Calculated properties

formula, symmetry, measured, functional, remark, volume per atom [Å3/atom]
Ir4ZrHf, #216, -, MACE-MPA-0 (machine-learned potential), -, 17
GaBaGeSb3, #11, -, r2SCAN, -, 32
Pt2Ni2CuRu3, I4mm, -, r2SCAN, -, 13
AgIn2AsTe2, I-4m2, -, r2SCAN, -, 32
Sn4TlZn3Ba2, #115, -, HSE06, -, 27
CaSr3O4, #221, -, SevenNet-0 (machine-learned potential), -, 17
Hf2CSb, #166, -, r2SCAN+rVV10, -, 17
CdZn2HgSTe3, Amm2, -, MACE-MPA-0 (machine-learned potential), -, 30
beta-Ca3N2, -, -, PBEsol, -, 18
Al2B4N5P, #146, -, rev-vdW-DF2, -, 11
Cd2BaRb2Se3S, #8, -, HSE06, -, 34
CrCoPt2, P4/mmm, volume 13.66 Å³/atom (diffraction), r2SCAN, doubtful: the cell isn't fully relaxed, 14
Ni3Pd3Co, #160, -, r2SCAN, -, 13
MoMn2Si, C2/m, -, PET-OMat-S (machine-learned potential), -, 12
BaCdO2, Pnma, volume 16.86 Å³/atom (diffraction), HSE06, -, 17
V2Al3, C2/m, -, PBEsol, -, 14